We ran HSE06 on Li3Lu2ScPt3Si3 [Imm2] (remark: doubtful) and found that its conduction-band effective mass is 0.45 m0.
We ran r2SCAN+rVV10 on Pb$_2$S$_3$Sn$_2$Te [Amm2, #38] and found that its calculated minimum direct band gap is 0.772 eV.
When CCrTa [P3m1, #156] (under biaxial strain of +1.5% in the (11$\bar{2}$0) plane, other dimensions fixed) is calculated with r²SCAN (remark: without LO-TO splitting), the highest optical phonon frequency at Γ is 646 cm-1.
We ran r2SCAN50+SOC on F$_4$In$_3$LuO$_4$ [P1, #1] and found that its calculated band-gap energy is 6.42 eV.
When Mg$_5$SSe$_4$ [Immm, #71] is calculated with r²SCAN, the lattice constant a is 3.824 Å, the b lattice parameter is 5.414 Å, the lattice parameter c is 19.14 Å, the crystal density is 3.935 g/cm3 and the mean NN distance is 2.680 Å.
When 1T-PtS$_2$ [P$\bar{3}$m1, #164] (shear strain of +1.12% between the [1$\bar{1}$00] and [0001] directions) is calculated with r2SCAN+D3(BJ) (remark: without LO-TO splitting), the highest optical phonon frequency at Γ is 346 cm-1. Experimentally, PtS2 (P-3m1) has a highest zone-centre phonon of 343 cm⁻¹ (film, Raman).
When Cu$_4$Zn$_5$ [I4/mmm, #139] (pressure: 12 GPa) is calculated with PBEsol, the density of states N(E) averaged over approximately E$_F$ ± 0.2 eV is 0.210 states/eV per atom.
When Ga$_3$Mg$_2$SiY$_6$ [I4mm, #107] is calculated with PET-OMAD-S (machine-learned potential), the volume is 23.1 Å^3/atom.
When GeO$_4$Rh [Cmmm, #65] (+1% axial strain in the [010] direction) is calculated with LDA, the volume is 9.9 Å^3/atom.
We ran r²SCAN on SiSn [P6$_3$mc, #186] (biaxially strained by -0.5% in the (0001) plane) and found that its volume is 27.0 Å^3/atom.
When Al$_3$CuNiPt [Amm2, #38] is calculated with MACE-MPA-0 (machine-learned potential), the Hill-averaged shear modulus G$_H$ is 42.67 GPa, the VRH-averaged elastic modulus E is 116.6 GPa, the Poisson's ratio (Hill) is 0.366, the polycrystalline longitudinal elastic wave velocity v$_l$ is 4.983 km s⁻¹, the shear sound speed (polycrystalline) is 2.293 km s⁻¹ and the Debye characteristic temperature from elastic data is 322.4 K.
When GeMoO$_2$ [C2/m, #12] (biaxially strained by -2% in the (010) plane) is calculated with r²SCAN (remark: without LO-TO splitting), the highest optical phonon frequency at Γ is 609 cm-1.
We ran PET-OMat-S (machine-learned potential) on MgScIrGe [F-43m] (remark: without LO-TO splitting) and found that its highest optical phonon frequency at Γ is 310 cm-1.
We ran PBEsol on HfN$_2$Sc$_2$ [R$\bar{3}$m, #166] and found that its stiffness matrix element C33 is 268.7 GPa, its stiffness matrix element C44 is 14.29 GPa, its Drude ħω_p (rms average over x, y and z) is 2.645 eV, its c-axis unscreened plasma energy is 1.911 eV, its ρ × λ (directional average) is 24.32 10⁻¹⁶ Ω m² and its ab-plane ρ × λ is 19.81 10⁻¹⁶ Ω m².
When CoPtRuV [P$\bar{1}$, #2] is calculated with LDA, the density of states N(E) averaged over approximately E$_F$ ± 0.4 eV is 0.899 states/eV per atom.
We ran HSE12s on Li$_2$MgZn [Fm$\bar{3}$m, #225] and found that its lowest optical phonon frequency at Γ (imaginary shown as negative) is 133.1 cm-1.